Calculated properties

r2SCAN+U+rVV10 run on VCdCs₂Br₆ (space group Fm3̄m) finished: distance to the convex hull = 46 meV atom⁻¹, ρ = 4.77 g/cm³
DFT-r2SCAN run on AuRhNi₂ (space group P4/mmm) finished: interband part of Im ε(ω) at a photon energy of 0.5 eV = 109, interband part of Im ε(ω) at a photon energy of 0.75 eV = 78, interband part of Im ε(ω) at a photon energy of 1 eV = 58, interband part of Im ε(ω) at a photon energy of 1.25 eV = 43, interband part of Im ε(ω) at a photon energy of 1.5 eV = 32, interband part of Im ε(ω) at a photon energy of 2 eV = 22
DFT-r2SCAN run on Cr₂TeSe₂ (space group Immm) finished: mean net atomic charge of Cr from Bader analysis = 1.18 e, mean net atomic charge of Te from Bader analysis = -0.73 e, mean net atomic charge of Se from Bader analysis = -0.81 e
DFT-r2SCAN run on GaRu₂V₂ (space group Cmcm) finished: mean atoms-in-molecules (AIM) basin volume for V = 10.1 Å3, mean atoms-in-molecules (AIM) basin volume for Ru = 17.2 Å3, mean atoms-in-molecules (AIM) basin volume for Ga = 12.4 Å3
DFT-r2SCAN run on Ca₅Ba₃ (space group P4mm) finished: mean net atomic charge of Ba from Bader analysis = 0.53 e, mean net atomic charge of Ca from Bader analysis = -0.32 e
DFT-r2SCAN run on Al₂AuPd₂ (space group P4/mbm) finished: wavelength at the reflectance minimum = 670 nm, reflectance R(λ_dip) = 41 %
DFT-r2SCAN run on Al₃Sc₅ (space group I4/mmm) finished: scandium 3d density of states at the Fermi energy per eV per scandium atom = 0.64, aluminum 3p density of states at the Fermi energy per eV per aluminum atom = 0.17
DFT-r2SCAN run on ZnMnHf₂ (space group P4/mmm) (remark: metallic, and in good metals electrons carry most of the heat) finished: Pugh's ductility index (B/G) = 2.05, v_l = 4.46 km/s, v_t = 2.42 km/s, Debye-averaged speed of sound = 2.70 km/s, Debye temperature = 314 K, minimum lattice thermal conductivity κ_min = 0.79 W/m·K
DFT-r2SCAN run on Ca₃Si₂ (space group P4/mbm) finished: cell volume per atom = 26.3 Å^3/atom
DFT-r2SCAN run on AlTi₄Ge₆Si (space group I4̄m2) finished: mean net atomic charge of Ti from Bader analysis = 1.26 e, mean net atomic charge of Al from Bader analysis = 1.08 e, mean net atomic charge of Ge from Bader analysis = -0.94 e, mean net atomic charge of Si from Bader analysis = -0.45 e
DFT-r2SCAN run on CeRh2Si2 (space group I4/mmm) finished: d ln μ/d ln V of the magnetic moment μ = 2.28, K = 138 GPa [measured: bulk modulus 139 GPa (295 K, X-ray powder diffraction to 13 GPa)]
r2SCAN+U run on CrAg₂GdO₄ (space group P3̄m1) finished: distance to the convex hull = 177 meV atom⁻¹, ρ = 6.95 g/cm³